DFT results

sX-LDA gives a two-dimensional (2D) nanosheet of PtZrSSe3 (Cm, monoclinic) (2 ML) a computed bandgap energy of 0.58 eV.
SCAN+rVV10 gives AuWTa (P4/nmm, tetragonal) a computed bandgap energy of 0.00 eV.
HSE12 predicts that a CuRbCs4Sb2(11-20) slab (R-3m, rhombohedral) (12.7 Å thick layer) has a computed bandgap energy of 0.89 eV.
PBEsol predicts that the (110) surface of BaPdS2 (Cmcm) (11.3 Å film) has a computed bandgap energy of 0.45 eV.
r2SCAN+D3(BJ) predicts that a VZnLa2O6(11-20) slab (R-3, rhombohedral) (11.1 Å thick layer) has a computed bandgap energy of 0.47 eV.
evGW0@r2SCAN gives K3RbGe2I8 (Amm2) a computed bandgap energy of 1.31 eV.
M05 gives Mo2W2SeTe7 (Cm, monoclinic) a computed bandgap energy of 1.91 eV.
r²SCAN predicts that Pb8Sc3Zr5 (Cm, monoclinic) has a computed bandgap energy of 0.00 eV.
HISS predicts that a (010)-oriented film of ZnBeTe2 (~8 Å slab cut parallel to {11-20} of the hexagonal parent structure, with Se occupying the outermost Te sites) has a computed bandgap energy of 3.50 eV.
HSE06 predicts that an AgAuCaSr(1 1 0) slab (F-43m, cubic) (10.5 Å thick layer) has a computed bandgap energy of 0.00 eV.
HSE06 predicts that a SnGe5(1 1 0) slab (Cmc2_1, orthorhombic) (12.3 Å slab, dangling bonds saturated with H) has a computed bandgap energy of 1.36 eV.
evGW0@r2SCAN predicts that Al2Cu2S3Te (C2, monoclinic) has a computed bandgap energy of 2.08 eV.
PBE0 gives CaZnSi2N4 (I-4) a computed bandgap energy of 4.84 eV.
As measured, bulk ZrO2 (P21/c) has a band gap of 5.5 eV. HSE06@PBE gives a monoclinic ZrO2(0 0 1) slab (P2_1/c, monoclinic) (10.4 Å thick layer) a computed bandgap energy of 5.45 eV.
HISS predicts that a (110)-oriented film of InCu2Zr (approximately 9 Å thick, with Ag on the outermost Cu sites) has a computed bandgap energy of 0.00 eV.
HSE06 gives an AlAu3Mn2(1 1 0) slab (P4mm, tetragonal) (9.5 Å thick layer) a computed bandgap energy of 0.00 eV.
HSE06 gives FeKCl4 (P2_1/c, monoclinic) a computed bandgap energy of 3.73 eV.
HSE12s predicts that AlInSr3Si2 (Imm2, orthorhombic) has a computed bandgap energy of 0.00 eV.
Measurements on bulk AgF (rocksalt, Fm-3m) find a band gap of 2.8 eV (indirect). LDA predicts that the (001) surface of rock-salt AgF (Fm-3m) (9.8 Å film) (remark: doubtful: the gap is so narrow that the bands may be crossed or inverted) has a computed bandgap energy of 0.04 eV.
WC gives a Zn3STe2(0 1 0) slab (Imm2, orthorhombic) (12.4 Å thick layer) a computed bandgap energy of 1.59 eV.
HSE06 gives a LuNaSe2(11-20) slab (R-3m, rhombohedral) (10.0 Å thick layer) a computed bandgap energy of 2.63 eV.
PBEsol predicts that the (110) surface of Zr2NbRh (P4/mmm) (4.7 Å film) has a computed bandgap energy of 0.00 eV.
PBEsol gives Al3Ag3WTi (Pmmm, orthorhombic) a computed bandgap energy of 0.00 eV.
MS2 gives Ga6AsP5 (R3, rhombohedral) a computed bandgap energy of 1.63 eV.